tetragonal Y2FeZnC in P4/mmm was studied in PET-OMat-S (machine-learned potential), where its c44 equals 41.61 GPa, its ν (Hill average) equals 0.265, its isotropic aggregate VP equals 5.563 km/s, its transverse elastic wave velocity in the polycrystal equals 3.144 km/s and its Debye temperature from elastic constants equals 396.9 K.

Within PET-OMAD-S (machine-learned potential), tetragonal AgCu5 in P4/mmm (remark: without LO-TO splitting) is found to have a highest phonon wavenumber at q = 0 (without LO–TO splitting) of 246 cm⁻¹.

HgGa2S2Se2 in C2 (at 3 GPa) was studied in PBEsol (remark: doubtful), where its static εr equals 12.2.

Within PBEsol, monoclinic Na2LaBiTe3S in Pm is found to have a mean atomic volume of 30.7 Å3/atom.

Within r²SCAN, CdMg2STe2 in C222 (remark: without LO-TO splitting) is found to have a highest phonon wavenumber at q = 0 (without LO–TO splitting) of 307 cm⁻¹.

NaScBi2O6 in R3 (+3% biaxial strain in the (0001) plane) was studied in r²SCAN, where its perpendicular strain ε⊥ along the (0001) normal equals -3.019 %.

Within PBEsol, monoclinic K2HSeI in P21/m (remark: without LO-TO splitting) is found to have a highest phonon wavenumber at q = 0 (without LO–TO splitting) of 2270 cm⁻¹.

Within PBEsol, tetragonal CsRbK2OI2 in I4mm is found to have a formation energy of -1.45 eV atom⁻¹.

Within MACE-MPA-0 (machine-learned potential), cubic ZrNbMoCu in F-43m is found to have a minimum optical phonon frequency ω_min at the Γ point (imaginary modes negative) of 133.6 cm⁻¹.

triclinic ordered BaAl1.5Ga0.5O4 in P1 was studied in HSE06, where its mean atomic volume equals 15.2 Å3/atom.

Within PET-MAD-S 1.6 (machine-learned potential), tetragonal SrPt3P in P4mm is found to have a formation energy of -0.95 eV atom⁻¹.

GeIBr in Pmn21 was studied in HISS+SOC, where its computed band gap equals 2.35 eV.

Within PBEsol, tetragonal Ga2AlPAs2 in I-4m2 (biaxial ε∥ = -0.8%, (001) plane) (remark: without LO-TO splitting) is found to have a highest phonon wavenumber at q = 0 (without LO–TO splitting) of 392 cm⁻¹.

Within PET-OMat-S (machine-learned potential), tetragonal AgTlTe in P4/nmm is found to have a mean atomic volume of 30.3 Å3/atom. As measured, AgTlTe (Pnma) has a volume of 27.44 Å³/atom (diffraction).

hexagonal PbHgSeTe in P-6m2 was studied in r2SCAN+rVV10 (remark: without LO-TO splitting), where its highest phonon wavenumber at q = 0 (without LO–TO splitting) equals 154 cm⁻¹.

NbW2Mo in Fm-3m was studied in PBEsol (remark: without LO-TO splitting), where its highest phonon wavenumber at q = 0 (without LO–TO splitting) equals 248 cm⁻¹.